Calculated properties

Cs2SnI6 (Fm-3m)
functional: optB88-vdW
remark: without LO-TO splitting
highest Γ-point phonon frequency: 149 cm-1

GaSb-I
functional: BLYP
remark: without LO-TO splitting
highest Γ-point phonon frequency: 193 cm-1
experimental value: highest zone-centre phonon 225.6 cm⁻¹ (zinc blende, Raman scattering)

Cs2HfF6 (P-3m1)
functional: PBE+D3
remark: without LO-TO splitting
highest Γ-point phonon frequency: 560 cm-1

zinc-blende GaN
functional: BLYP
remark: without LO-TO splitting
highest Γ-point phonon frequency: 498 cm-1
experimental value: highest zone-centre phonon 552 cm⁻¹

cubic BAs (F-43m)
functional: revPBE
remark: without LO-TO splitting
highest Γ-point phonon frequency: 672 cm-1
experimental value: highest zone-centre phonon 698 cm⁻¹ (zinc blende, single crystal, 294 K, Raman spectroscopy)

CsCl-type TlI (Pm-3m)
functional: GGA-PBE
remark: too near zero to be told from an imaginary frequency; without LO-TO splitting
highest Γ-point phonon frequency: 12 cm-1
experimental value: zone-centre TO phonon 52 cm⁻¹ (CsCl type)

NiWO4 (P2/c)
functional: vdW-DF2
remark: without LO-TO splitting
highest Γ-point phonon frequency: 800 cm-1
experimental value: highest zone-centre phonon 891 cm⁻¹ (wolframite, monoclinic, powder, Raman)

β-SiC
functional: PET-OMat, harmonic, on a structure that the potential relaxed and DFT didn't
remark: without LO-TO splitting
highest Γ-point phonon frequency: 777 cm-1
experimental value: highest zone-centre phonon 797.5 cm⁻¹ (3C (zinc blende), 292 K, FTIR reflectance)

ZrSnS3 (Pnma)
functional: PET-OMat, harmonic, on a structure that the potential relaxed and DFT didn't
remark: without LO-TO splitting
highest Γ-point phonon frequency: 319 cm-1
experimental value: highest zone-centre phonon 331.5 cm⁻¹ (single crystal, 5 K, Raman)

CoSb3 skutterudite
functional: revPBE+D3
remark: without LO-TO splitting
highest Γ-point phonon frequency: 288 cm-1
experimental value: highest zone-centre phonon 275 cm⁻¹ (infrared reflectivity)

spinel ZnCr2S4 (Fd-3m)
functional: GGA-PBEsol
remark: without LO-TO splitting
highest Γ-point phonon frequency: 389 cm-1

ilmenite NiTiO3
functional: PET-OMat, harmonic, on a structure that the potential relaxed and DFT didn't
remark: without LO-TO splitting
highest Γ-point phonon frequency: 682 cm-1
experimental value: highest zone-centre phonon 705 cm⁻¹ (powder, Raman spectroscopy)

B2 CsBr
functional: AM05
remark: without LO-TO splitting
highest Γ-point phonon frequency: 55 cm-1
experimental value: highest zone-centre phonon 76.39 cm⁻¹ (measured phonon dispersion)

2H-SnS2
functional: HSE
remark: without LO-TO splitting
highest Γ-point phonon frequency: 355 cm-1
experimental value: highest zone-centre phonon 339 cm⁻¹ (single crystal, room-temperature far-infrared reflectivity)

magnetite (Fe3O4) (Fd-3m)
functional: vdW-DF3-opt2
remark: without LO-TO splitting
highest Γ-point phonon frequency: 616 cm-1
experimental value: highest zone-centre phonon 670 cm⁻¹ (cubic spinel (above Verwey transition), single crystal, 150 K, polarized Raman scattering)

KNb3O8 (Cmcm)
functional: vdW-DF2
remark: without LO-TO splitting
highest Γ-point phonon frequency: 930 cm-1

alpha-CsCl
functional: optB86b-vdW
remark: without LO-TO splitting
highest Γ-point phonon frequency: 102 cm-1
experimental value: CsCl (Pm-3m): highest zone-centre phonon 101 cm⁻¹ (film, far-infrared transmission)

BaMnO3 (P63mc)
functional: MS2
remark: without LO-TO splitting
highest Γ-point phonon frequency: 677 cm-1
experimental value: highest zone-centre phonon 660 cm⁻¹ (single crystal, 295 K, Raman)

powellite (CaMoO4)
functional: GGA-PBEsol
remark: without LO-TO splitting
highest Γ-point phonon frequency: 879 cm-1
experimental value: highest zone-centre phonon 879 cm⁻¹ (spontaneous Raman)

rock-salt AgF (Fm-3m)
functional: DFT-LDA
remark: without LO-TO splitting
highest Γ-point phonon frequency: 211 cm-1
experimental value: zone-centre TO phonon 176 cm⁻¹ (low temperature)

ilmenite-type MnTiO3
functional: r²SCAN
remark: without LO-TO splitting
highest Γ-point phonon frequency: 667 cm-1
experimental value: highest zone-centre phonon 684 cm⁻¹ (ilmenite, ceramic, 300 K, Raman spectroscopy)

rock-salt BaO (Fm-3m)
functional: r²SCAN+rVV10
remark: without LO-TO splitting
highest Γ-point phonon frequency: 113 cm-1
experimental value: highest zone-centre phonon 146 cm⁻¹ (infrared TO mode)

EuPd2Si2 (I4/mmm)
functional: r²SCAN+D3
remark: without LO-TO splitting
highest Γ-point phonon frequency: 374 cm-1
experimental value: highest zone-centre phonon 339 cm⁻¹ (tetragonal ThCr2Si2-type, single crystal, 300 K, Raman scattering)

Ca12Al14O33 (I-4)
functional: r²SCAN, harmonic
remark: without LO-TO splitting
highest Γ-point phonon frequency: 933 cm-1

orthorhombic YFeO3 (Pnma)
functional: r²SCAN
remark: without LO-TO splitting
highest Γ-point phonon frequency: 626 cm-1

HgTe (F-43m)
functional: B3LYP
remark: without LO-TO splitting
highest Γ-point phonon frequency: 90 cm-1
experimental value: HgTe (zinc blende, F-43m): highest zone-centre phonon 116 cm⁻¹ (film, 1.5 K, resonant Raman scattering)

zinc-blende InP (F-43m)
functional: r²SCAN+D3
remark: without LO-TO splitting
highest Γ-point phonon frequency: 301 cm-1
experimental value: highest zone-centre phonon 305 cm⁻¹ (zinc blende, single crystal, 300 K, Raman scattering)

B2 CsI
functional: LAK
remark: without LO-TO splitting
highest Γ-point phonon frequency: 61 cm-1
experimental value: highest zone-centre phonon 63.7 cm⁻¹ (give or take 1.7)

rock-salt EuTe
functional: rVV10
remark: without LO-TO splitting
highest Γ-point phonon frequency: 114 cm-1
experimental value: EuTe (Fm-3m): highest zone-centre phonon 110 cm⁻¹ (at 5 K, by far-infrared transmission, on a film)

tetragonal BiOCl
functional: BEEF-vdW
remark: without LO-TO splitting
highest Γ-point phonon frequency: 467 cm-1

pyrochlore Nd2Zr2O7
functional: PET-OMat, harmonic, on a structure that the potential relaxed and DFT didn't
remark: without LO-TO splitting
highest Γ-point phonon frequency: 727 cm-1

B1 YbTe
functional: HSEsol
remark: without LO-TO splitting
highest Γ-point phonon frequency: 110 cm-1
experimental value: zone-centre TO phonon 98 cm⁻¹ (IR)